First-principles data

## MoP (P3m1, no. 156), Fe-for-Mo substitution, 1/18 substitution
r2SCAN+rVV10 results
energy of substitution: 1.43 eV

## (1 0 0) InNb8 surface (I4/mmm, no. 139), 9.8 Å thick film
r2SCAN results
DOS near EF (about ±0.2 eV): 1.125 states/eV per atom

## TaMo3 (P4/mmm), neutral Mo vacancy (site 3 of 4), 32-atom cell, Mo-rich
BEEF-vdW results
remark: doubtful: it includes the strain energy of another functional's geometry
formation energy E_f: 3.81 eV

## Cd3ZnS2Te2 (Pmm2), I substituting for Te (next to 2 Cd and 2 Zn), 1 in 8
r2SCAN results
lattice constant a: 4.284 Å
b-axis length: 4.377 Å
unit-cell parameter c: 12.31 Å
average nearest-neighbor distance at the 4-coordinate dopant site: 2.962 Å
ΔV_atom/V_atom: 1.732 %

## AgAu6Sr2Zn (C2/m, no. 12)
r2SCAN results
lattice constant a: 12.76 Å
b-axis length: 5.494 Å
unit-cell parameter c: 9.104 Å

## AgCl6KOs (P312, no. 149), I-for-Cl substitution, 1/18 substitution
r2SCAN results
lattice constant a: 6.770 Å
unit-cell parameter c: 6.480 Å
mean distance between the dopant and the closest atom: 2.660 Å
ΔV_atom/V_atom: 0.543 %

## BaF4Mn (Cmc2_1, no. 36)
HSE06 results
remark: not the ground state
lattice constant a: 4.229 Å
b-axis length: 15.31 Å
unit-cell parameter c: 6.016 Å
theoretical density: 4.574 g/cm3
mean nearest-neighbor separation: 2.184 Å
smallest interatomic separation: 2.071 Å
experimental value: a = 4.22, b = 15.1, c = 6 Å (255 K, diffraction, on the paper's own axes), density = 4.59 g/cm³

## Ba2Cu3O2Se2 (I4/mmm, no. 139)
PBEsol results
incompressibility: 71 GPa

## NiBiTe (Pmn21), (100) surface, 11.9 Å film
HSEsol results
workfunction: 4.74 eV

## InPd14Zr (P4/mmm, no. 123), neutral Pd vacancy (site 2 of 5), 32-atom supercell
HSE06 results
DOS near EF (about ±0.4 eV): 0.676 states/eV per atom

## MgCd7S4Se4 (P1)
r2SCAN+D4 results
computed largest gap near EF: 1.544 eV
computed highest occupied to lowest unoccupied eigenvalue gap: 1.544 eV

## (1 0 0) Ag4AuIn surface (Cmmm, no. 65), 8.2 Å thick film
r2SCAN results
mean nearest-neighbor separation: 2.881 Å
extent of the slab's atomic coordinates along the surface normal: 6.532 Å
smallest interatomic separation: 2.834 Å

## RbScS2 (R-3m), (11-20) surface, 5.7 Å film
r2SCAN+D3(BJ)-ATM results
surface energy σ: 0.75 J/m²

## NiSi2 (Fm-3m), neutral Ni vacancy, 24-atom cell, Si-rich
LDA results
remark: doubtful: it includes the strain energy of another functional's geometry
formation energy E_f: 1.21 eV

## (1 0 0) CHfN2Zr2 surface (I4/mmm, no. 139), 9.7 Å thick film
PBEsol results
DOS near EF (about ±0.2 eV): 0.384 states/eV per atom

## AgAl6Cu3 (P3m1, no. 156), Sn-for-Al substitution (site 4 of 6), 1/24 substitution
r2SCAN results
lattice constant a: 4.194 Å
unit-cell parameter c: 10.23 Å
average nearest-neighbor distance at the 6-coordinate dopant site: 2.654 Å
ΔV_atom/V_atom: 1.831 %

## (0 1 0) ordered Sn0.5Ge0.5Se0.5Te0.5 surface (R3m, no. 160), 4.2 Å thick film
LDA results
remark: doubtful: it includes the strain energy of another functional's geometry
surface energy σ: 0.35 J/m²

## V4CrMn3 (P4/mmm), (110) surface, 10.1 Å film
HSE06 results
computed VBM–CBM gap: 0.00 eV

## MnNa2NiO4 (P2/m, no. 10), neutral Mn antisite on the Ni site, pure-element reservoirs, 32-atom supercell
TM results
remark: doubtful: it includes the strain energy of another functional's geometry
formation energy E_f: -1.59 eV

## SrGa2Se2Te2 (Cccm), neutral Sr-on-Te antisite, 28-atom cell, from the pure elements
HSE06 results
remark: doubtful: it includes the strain energy of another functional's geometry
formation energy E_f: 1.21 eV

## BaISbSr (R3m, no. 160)
HSE06 results
mean atomic volume: 43.4 Å3/atom

## Ca5MnSe6 (C2/m, no. 12), neutral native Se interstitial, 36-atom supercell
r2SCAN+rVV10 results
computed largest gap near EF: 1.942 eV
computed highest occupied to lowest unoccupied eigenvalue gap: 1.942 eV

## ordered SnSSe0.75Te0.25 (Pm, no. 6), neutral S vacancy (site 4 of 4), pure-element reservoirs, 24-atom supercell
PET-MAD-S 1.6 (machine-learned potential) results
remark: doubtful: it includes the strain energy of another functional's geometry
formation energy E_f: 1.81 eV

## (11-20) C2Ta2V surface (R-3m, no. 166), 9.2 Å thick film
PBEsol results
DOS near EF (about ±0.2 eV): 0.616 states/eV per atom